Simulation summary

MgCd2Hg2Te5 [#160], +2% biaxial strain parallel to (0001)
functional: hybrid DFT (HSE06)
theoretical E_g: 0.68 eV

lithium peroxide [#136], -3% (001) biaxial strain, out-of-plane dimension fixed
functional: TASK
theoretical E_g: 4.85 eV
measured: unstrained LiO (P63/mmc): optical gap 3.0 eV (powder, 295 K, UV/Vis diffuse reflectance)

Sc3Ru3BP2 [P-62m]
functional: hybrid DFT (HSE06)
theoretical E_g: 0.00 eV

Sn4S3Te [#12]
functional: WC
theoretical E_g: 0.00 eV

MgYAg2Si2 [#164]
functional: DFT (r2SCAN)
theoretical E_g: 0.00 eV

copper gallium oxide [#122]
functional: EV93
theoretical E_g: 0.00 eV
measured: CuGaO2 (phase not stated): optical gap 3.6 eV (direct absorption edge, at F and L points)

α-tungsten trioxide [#130], +1.5% uniaxial strain parallel to [110]
functional: DSH
theoretical E_g: 2.68 eV
measured: unstrained WO3 (P21/c): band gap 2.8 eV (approximate)

CaZn2P [#8]
functional: HISS
theoretical E_g: 0.00 eV

Ca2Pt2Sn [#71]
functional: BEEF-vdW
theoretical E_g: 0.00 eV

BaAuIn [P-6m2]
functional: hybrid DFT (HSE06)
theoretical E_g: 0.00 eV

TiRuNiZn [Pmmm]
functional: hybrid DFT (HSE06)
theoretical E_g: 0.00 eV

Au3Sb [I4/mmm]
functional: hybrid DFT (HSE06)
theoretical E_g: 0.00 eV

CsSiS3 [#2], +1.5% uniaxial strain parallel to [100]
functional: DFT (r2SCAN)
theoretical E_g: 2.62 eV

Au2PdSn [#160], at the lattice parameters of Au2CuSn
functional: DFT (LDA)
theoretical E_g: 0.00 eV

scandium oxide [#12]
functional: hybrid DFT (HSE06)
theoretical E_g: 5.54 eV
measured: Sc2O3 (cubic, Ia-3): band gap 6.0 eV

Fr2Ga2Bi2O [#12]
functional: r²SCANh
theoretical E_g: 0.68 eV